Simulation summary

rhombohedral Ga₂NAs (R3m) was studied in mBEEF, where its atomic volume equals 16.9 Å³ per atom. rhombohedral BaIrAs₂ (R-3m) was studied in optB88-vdW, where its atomic volume equals 23.1 Å³ per atom. Within PBEsol, monoclinic PbSiGe₂ (C2/m) is found to have an atomic volume of 25.9 Å³ per atom. Measurements on SrHfF6 (P21/c) find a volume of 15.94 Å³/atom (293 K, diffraction). Within r2SCAN, SrHfF6 (Fm-3m) is found to have an atomic volume of 21.6 Å³ per atom. AlPd2 (I4/mmm) was studied in MS-PBEl, where its atomic volume equals 14.3 Å³ per atom. tetragonal AgCd₂GaSe₄ (I-42m) was studied in PBEsol, where its atomic volume equals 26.2 Å³ per atom. Within OFR2, rhombohedral Lu₂AsBi (R-3m) (+1.2% equibiaxial strain in (0001)) is found to have an atomic volume of 25.7 Å³ per atom. Within PET-MAD-S 1.6 (machine-learned potential), cubic Ti₄C (Pm-3m) is found to have an atomic volume of 15.0 Å³ per atom.